formula; symmetry; system; method; remark; result
SmNiSb2; P4/nmm; -; r2SCAN meta-GGA; 4f moments left out; net magnetic moment 0.00 μB per atom
orthorhombic ErScS₃; Pnma, #62; -; the study of doping limits (r²SCAN, against HSE06's band edges); -; "p-type doping limit above the valence-band top -0.28 eV; n-type doping limit below the conduction-band bottom 0.23 eV"
cubic Ge₂₀Sb₃I₄; Pm-3n, #223; -; r²SCAN+rVV10; -; bulk modulus 66 GPa
monoclinic BiMg₈RhSn₁₄O₄₀; Pm, #6; (010) slab; r2SCAN meta-GGA; -; surface energy 0.97 J/m²
tetragonal Ag₄BeAl₂Si₃O₁₂; P-42c, #112; -; HSE06 hybrid DFT; -; net magnetic moment 0.00 μB per atom
AuCu3-type HoGa₃; -; (111) slab; r2SCAN meta-GGA; -; surface energy 0.95 J/m²
tetragonal TaMo₃Si₈; P4/mmm, #123; -; r2SCAN meta-GGA; -; theoretical band gap 0.00 eV
monoclinic NaBa₃GaAs₂Te₂; P2₁/c, #14; V_Te (q = 0); r²SCAN+rVV10; -; change of the net moment by a vacancy 1.04 μB
rhombohedral Hf₂N; R-3m, #166; -; r2SCAN meta-GGA; -; "density 13.26 g/cm³; energy above competing phases 99 meV/atom; cohesive energy 7.10 eV/atom; states at Fermi level 0.44 per eV per atom"
CaScAlSiO6; P21/c; -; an estimate of Ce³⁺'s light (r²SCAN+U ΔSCF and a learned potential's force constants, scaled to measurement); -; estimated energy of Ce³⁺'s 5d-4f emission 3.40 eV
tetragonal LuPa₃N₄; P4/nmm, #129; (110) slab; r2SCAN meta-GGA; -; surface energy 1.71 J/m²
Ir2Ga2Ge; Pbcn; -; r2SCAN meta-GGA; -; volume 15.5 Å³ per atom